Crystal	Symmetry	System	Method	Mean atomic volume [Å3/atom]	experiment
Ni-Co-Ga compound Ni₃Co₃Ga₂	Pmmm, No. 47	biaxially strained by +1.2% in the (001) plane	DFT (PBEsol)	11	-
Hf-Ag-Zn compound HfAgZn₂	Fm-3m, No. 225	-	HSE12	17	-
MgCd₄S₄Te	R3m, No. 160	ε_[0001] = +2.4%, uniaxial	MACE-MPA-0 (machine-learned potential)	28	-
tantalum molybdenum oxide (TaMoO₅)	Pmma, No. 51	-	DFT (PBEsol)	12	-
yttrium aluminum oxide (Y₃AlO₆)	R3, No. 146	at a pressure of 9 GPa	DFT (PBEsol)	12	-
AgZnPS₂O₂	C2, No. 5	-	DFT (PBEsol)	17	-
Ir-Sn compound Ir₂Sn	Pnma, No. 62	-	r2SCAN meta-GGA	16	-
cesium scandium selenide (CsScSe₂)	Immm, No. 71	at a pressure of 8 GPa	HSE06 hybrid DFT	29	-
Ti-Ta-Re-Mo compound TiTaRe₂Mo₂	Imm2, No. 44	at a pressure of 5 GPa	DFT (PBEsol)	16	-
Mg2GeO4	Fd-3m	at 7.5 GPa	HSE06 hybrid DFT	10	Mg2GeO4 (Fd-3m) at ambient pressure: volume 10.01 Å³/atom (diffraction)
lanthanum nickel oxide (LaNiO₃)	Imma, No. 74	biaxially strained by -1.5% in the (001) plane	r2SCAN meta-GGA	11	unstrained LaNiO3 (R-3c): volume 11.25 Å³/atom (diffraction)
hafnium niobium phosphide (HfNb₆P₄)	P-6m2, No. 187	-	vdW-DF3-opt1	16	-